Compound; Space group; Case; Method; Remark; Result; measured
B4P3As; P3m1, trigonal; [11-20]–[1-100] shear strain: +2.4%; GLLB-SC; -; calculated smallest direct gap 2.578 eV; -
ordered HgS0.25Se0.5Te0.25; P-4m2, tetragonal; using the Cd4SSe2Te cell parameters; ωB97X; -; calculated smallest direct gap 4.084 eV; -
Ge3SeTe2; Immm, orthorhombic; -; HSE06; -; calculated smallest direct gap 0.412 eV; -
InSbS2; C2/m, monoclinic; using the InSbSe2 cell parameters; SOGGA; doubtful: the gap is so narrow that the bands may be crossed or inverted; calculated smallest direct gap 0.449 eV; -
LiRhSe2; P-3m1; -; PBE0; -; calculated smallest direct gap 2.349 eV; -
Ag2PbSiO4; I-4, tetragonal; at 8 GPa; HSE06; -; calculated smallest direct gap 2.601 eV; -
Na8Mo2N4SO3; P1, triclinic; at 5 GPa; HSE06; -; calculated smallest direct gap 3.720 eV; -
KCN5O2; Cc; -; DD-RSH-CAM; -; calculated smallest direct gap 6.623 eV; -
AuPF6; C2/c, monoclinic; -; DSH; -; calculated smallest direct gap 7.625 eV; -
BeCdHgTe3; P3m1, trigonal; -; M06-2X; -; calculated smallest direct gap 3.525 eV; -
GeSeS; P2/m, monoclinic; using the PbSeS cell parameters; HSE06; -; calculated smallest direct gap 0.921 eV; -
PbMg2Cl6; P-31m, trigonal; -; revTPSS; -; calculated smallest direct gap 4.436 eV; -
Cd6BeS3Te4; R3m, rhombohedral; at 8 GPa; r²SCANh; -; calculated smallest direct gap 1.060 eV; -
Ga7P4As3; R3m, rhombohedral; using the In7P4As3 cell parameters; PBE0-1/3; -; calculated smallest direct gap 0.960 eV; -
Ga2SSeTe; Cm, monoclinic; -; vdW-DF2; doubtful: the gap is so narrow that the bands may be crossed or inverted; calculated smallest direct gap 0.233 eV; -
Ca3SiO; Imma, orthorhombic; +2% strain applied along the [100] axis; HSE06; -; "calculated smallest direct gap 0.547 eV; energy relative to the unstrained cell 3.070 meV/atom; uniaxial stress, positive in tension 2.420 GPa"; unstrained Ca3SiO (Imma): band gap 0.87 eV (powder, diffuse reflectance)
In4Al2PAs5; P3m1, trigonal; -; r2SCAN; -; calculated smallest direct gap 0.820 eV; -
C4H20B4Cl2N2O6; P-1, triclinic; at 0.5 GPa; HSE06+D3; -; calculated smallest direct gap 5.435 eV; -
ordered Sn0.5Ge0.5Se2; P-42c, tetragonal; -; WC; -; calculated smallest direct gap 0.266 eV; -
Sn2BiNbO6; R3, rhombohedral; uniaxial strain ∥ [11-20]: +4.5%, transverse dimensions constant; LC-ωPBE; -; calculated smallest direct gap 8.031 eV; -
CuAgAs2N4; I-4, tetragonal; using the CuAgP2N4 cell parameters; r2SCAN; -; calculated smallest direct gap 1.172 eV; -
Al2PAs; Pmn21; +2.4% uniaxial strain along [010]; PBEsol+D3(BJ); -; calculated smallest direct gap 1.567 eV; -
GeF4; C2/c; -; LC-ωPBE; -; calculated smallest direct gap 14.23 eV; -
CdB2O4; I4/m, tetragonal; -; PBEsol; -; calculated smallest direct gap 3.690 eV; -